Calculated properties

r2SCAN run on LiGaO2 (I4_1/amd), on the lattice of LiInO2 finished: average nearest-neighbor distance = 2.024 Å, average Ga-site bond length (6 nearest neighbors) = 2.119 Å
PBEsol run on rock-salt ZrN, +1.5% shear strain between [110] and [001] finished: average nearest-neighbor distance = 2.276 Å, smallest first-neighbour distance of nitrogen = 2.276 Å, longest center-to-vertex distance in the N coordination polyhedron = 2.276 Å
PBEsol run on CuAl (P6_3/mmc), on the lattice of AgAl finished: average nearest-neighbor distance = 2.769 Å, average Cu-site bond length (12 nearest neighbors) = 2.847 Å
PBEsol run on AlBP2 (R3m), +1.6% uniaxial strain along [0001], other dimensions held finished: average nearest-neighbor distance = 2.088 Å, smallest first-neighbour distance of boron = 1.983 Å, longest center-to-vertex distance in the B coordination polyhedron = 2.116 Å
PBEsol run on rutile GeO2, +1.5% biaxial strain in the (001) plane, other dimensions held finished: average nearest-neighbor distance = 1.891 Å, smallest first-neighbour distance of oxygen = 1.891 Å, longest center-to-vertex distance in the O coordination polyhedron = 1.957 Å
PBEsol run on HgCd2S3 (P3m1), on the lattice of HgZn2S3 finished: average nearest-neighbor distance = 2.389 Å, average Cd-site bond length (4 nearest neighbors) = 2.389 Å
PBEsol run on SrAgTeF (P4/nmm) finished: average nearest-neighbor distance = 2.682 Å, a-axis length = 4.297 Å, average Sr-site bond length (4 nearest neighbors) = 2.514 Å [lab value: a = 4.34 Å]
PBEsol run on AlRu (P63/mmc), on the lattice of AlCu finished: average nearest-neighbor distance = 2.570 Å, average Ru-site bond length (12 nearest neighbors) = 2.658 Å
PBEsol run on LiGa (Fd-3m), -3% biaxial strain in the (001) plane, other dimensions held (remark: doubtful) finished: average nearest-neighbor distance = 2.611 Å, smallest first-neighbour distance of gallium = 2.611 Å, longest center-to-vertex distance in the Ga coordination polyhedron = 2.611 Å
PBEsol run on rock-salt LaTe, -4.5% biaxial strain in the (111) plane, other dimensions held finished: average nearest-neighbor distance = 3.100 Å, smallest first-neighbour distance of lanthanum = 3.100 Å, longest center-to-vertex distance in the La coordination polyhedron = 3.100 Å
PBEsol run on θ-TaN (P-6m2), +2.25% uniaxial strain along [1-100], other dimensions held finished: average nearest-neighbor distance = 2.224 Å, smallest first-neighbour distance of tantalum = 2.224 Å, longest center-to-vertex distance in the Ta coordination polyhedron = 2.243 Å
PBEsol run on TaHfC2 (P-3m1), on the lattice of TaNbC2 finished: average nearest-neighbor distance = 2.248 Å, average Hf-site bond length (6 nearest neighbors) = 2.302 Å
PBEsol run on Pt2Cu (P-3m1), on the lattice of Al2Cu finished: average nearest-neighbor distance = 2.560 Å, average Pt-site bond length (12 nearest neighbors) = 2.749 Å